Simulation summary

When hcp Ag in P6₃/mmc, No. 194 is calculated with PET-OMat-S (machine-learned potential), the volume is 17.9 Å³/atom. As measured, Ag (P63/mmc) has a volume of 17.81 Å³/atom (diffraction). When Ge5C3 in I-42m (on the lattice of Si5C3) is calculated with SCAN+rVV10, the calculated smallest direct gap is 0.384 eV.